Simulation summary

Crystal; Symmetry; Method; Modulus of rigidity [GPa]; Young's modulus (Y) [GPa]; Poisson's ratio σ; Theoretical density [g/cm³]; Bulk modulus (K) [GPa]; Elastic anisotropy (universal index); experiment
Cu1 Mn2 O12 P3; P1̄, triclinic; r²SCAN+U; 47.3; 119; 0.26; 3.66; 76.9; 1.0; -
C2 K2 Mg1 O6; R3̄m, rhombohedral; r2SCAN; 27.7; 72.6; 0.31; 2.80; 55.1; 5.1; density = 2.671 g/cm³ (single crystal), bulk modulus = 57 GPa (single crystal, synchrotron single-crystal XRD in a diamond-anvil cell)
B1 Mg8 Ni4; Fd3̄m, cubic; r2SCAN; 39.6; 101; 0.27; 3.50; 73.8; 0.07; -
Bi2 Ni4 Sb2 Ti3; I4̄2m, tetragonal; r2SCAN; 61.7; 157; 0.28; 8.29; 117; 0.01; -